Formula	Space group	System	Functional	Result	expt.
Rb₂Te	#70	-	r2SCAN+rVV10	D_calc 4.00 g/cm³; energy above the convex hull of competing phases 106 meV atom⁻¹; cohesive energy of the solid 2.48 eV per atom	Rb2Te (phase not stated): density 3.62 g/cm³ (pycnometric)
Sr2CrVO6	P4/mmm	-	r2SCAN+U	largest atomic magnetic moment 2.12 Bohr magnetons; magnetization 0.00 T; abs(P(EF)) 0.0 %; energy of the lowest non-ferromagnetic order relative to the ferromagnetic state -110 meV per magnetic atom	-
B2O3	Cc	-	r2SCAN meta-GGA	ΔEf -2.52 eV per atom	B2O3 (hexagonal, P3121): formation enthalpy -1272 kJ/mol
Hf₂TiS₆	#162	-	HSE06 hybrid DFT	calculated minimum direct energy gap 2.08 eV	-
Mn₄WN₅	#4	-	r2SCAN meta-GGA	average volume per atom 12.4 Å3/atom	-
Ba₂ZnBi₂	#72	-	r2SCAN meta-GGA	average volume per atom 38.0 Å3/atom	volume 36.96 Å³/atom (200 K, diffraction)
CuS	#12	-	GGA-PBE	average volume per atom 16.2 Å3/atom	CuS (P63/mmc): volume 16.96 Å³/atom (295 K, diffraction)
Tl₂ThOF₄	#38	-	HSE06 hybrid DFT	calculated band gap Eg 3.53 eV	-
GaI₂Br	#14	-	r2SCAN+D4	D_calc 4.29 g/cm³; energy above the convex hull of competing phases 4 meV atom⁻¹	-
Na₄PdAuH₄	#123	wavelength: 633, thickness: 10	r2SCAN meta-GGA	minimum ħω_p over polarizations 0.45 eV; energy width ΔE of the transparent range above the lowest plasmon resonance 0.00 eV; power reflection coefficient at 633 nm 47 %; plasmonic quality factor −ε1/ε2 at 633 nm 0.65; L* 74; CIELAB a* -5	-
KTl₂VO₄	#11	-	r2SCAN+rVV10	D_calc 6.13 g/cm³; cohesive energy of the solid 4.67 eV per atom	-
CuMnCrO₄	#74	-	r2SCAN meta-GGA	total magnetic moment per atom 0.00 μB/atom	-
orthorhombic perovskite SrHfO₃	#62	-	r2SCAN meta-GGA	total magnetic moment per atom 0.00 μB/atom	-
Li₅Mn₂BiN₂	#63	-	r2SCAN meta-GGA	ΔEf -0.39 eV per atom	-
BaCaSbF	#14	treated as non-magnetic	r2SCAN+rVV10	ΔEf -2.42 eV per atom	-
TaReTe₄	#59	-	r2SCAN+rVV10	ΔEf -0.25 eV per atom	-